Simulation summary

BC8 Si, at 1.5 GPa | PET-MAD-S 1.6 (machine-learned potential) | volume per atom 18.1 A^3/atom; vs experiment: Si (Ia-3) at ambient pressure: volume 18.26 Å³/atom (diffraction)
orthorhombic perovskite MgTiO3 (Pnma) | PBE | volume per atom 10.1 A^3/atom; vs experiment: MgTiO3 (R-3): volume 10.26 Å³/atom (diffraction)
CsCl-type LaMg, +0.5% biaxial strain in the (110) plane | PBEsol | volume per atom 31.2 A^3/atom; vs experiment: unstrained LaMg (Pm-3m): volume 31.17 Å³/atom (diffraction)
ScCoO3 (P4mm), at 3 GPa | PBEsol | volume per atom 10.6 A^3/atom
WC-type HfN | LDA | volume per atom 11.4 A^3/atom; vs experiment: HfN (Fm-3m): volume 11.53 Å³/atom (diffraction)
TiTaSi4 (Amm2) | PET-OMat-S (machine-learned potential) | volume per atom 14.7 A^3/atom
HfSiO4 (F-43m) | PBE | volume per atom 23.5 A^3/atom; vs experiment: HfSiO4 (I41/amd): volume 10.73 Å³/atom (diffraction)
defect chalcopyrite HgGa2S4 | PBE | volume per atom 23.7 A^3/atom; vs experiment: volume 22.21 Å³/atom (diffraction)